Computed values

As measured, C7BrF4N (Pna21) at ambient pressure has a volume of 14.34 Å³/atom (180 K, diffraction). Within r2SCAN+D3(BJ), C7BrF4N [Pna2_1] (3 GPa) is found to have an atomic volume of 12.0 A^3/atom. Sn2TiSSe5 [P3m1] was studied in r2SCAN+rVV10, where its compression modulus equals 34 GPa. Experimentally, FePd (P4/mmm) has an ordered moment of 3.01 μB (for Fe, extrapolated from room temperature to 0 K, by neutron diffraction). L10 iron palladium [P4/mmm] (parallel spins) was studied in SCAN+rVV10, where its average DOS within approximately ±0.4 eV of the Fermi level equals 0.621 states/eV per atom, its spin polarization near the Fermi level equals -61.70 % and its maximum atom-resolved spin moment equals 3.208 μ_B. As measured, unstrained UBa2Na2O2S4 (P-1) has a volume of 22.92 Å³/atom (100 K, diffraction). UBa2Na2O2S4 [P-1] ((001)-plane biaxial strain: +3%) was studied in PET-OMat-S (machine-learned potential), where its atomic volume equals 24.8 A^3/atom. Within r2SCAN+D3(BJ), PtSnZrSe3Te3 [Cm] ((100)-plane biaxial strain: +0.8%) is found to have an a-axis lattice constant of 37.25 Å, a b of 3.917 Å, a length of lattice vector c of 6.769 Å, a theoretical density of 7.007 g/cc, an avg. NN distance r_NN of 2.696 Å and a minimum first-shell distance around Pt of 2.527 Å. Zr2TiHfO2 [P1] (6 GPa) was studied in r2SCAN+SOC, where its computed energy gap equals 0.00 eV. Within MN12-SX, ZnCdTl2F6 [Fm-3m] is found to have a computed minimum direct energy gap of 5.117 eV. Within r2SCAN meta-GGA, Sn2Ta [P6_422] is found to have a compression modulus of 128 GPa. Within r2SCAN meta-GGA, Ni2Pd2TiHf2Sb4 [Pm] is found to have a formation energy of -0.58 eV atom⁻¹. Within r2SCAN meta-GGA, Hf6Al2C [Fm-3m] (remark: doubtful: it includes the strain energy of another functional's geometry) is found to have a formation energy of -0.39 eV atom⁻¹. Sn6Ge5Si [P3m1] (-2.4% equibiaxial strain in (0001), other strain components zero) was studied in HSE06 hybrid DFT, where its computed energy gap equals 0.00 eV. Within HSE06 hybrid DFT, BaPb6 [Cmcm] is found to have an atomic volume of 37.1 A^3/atom.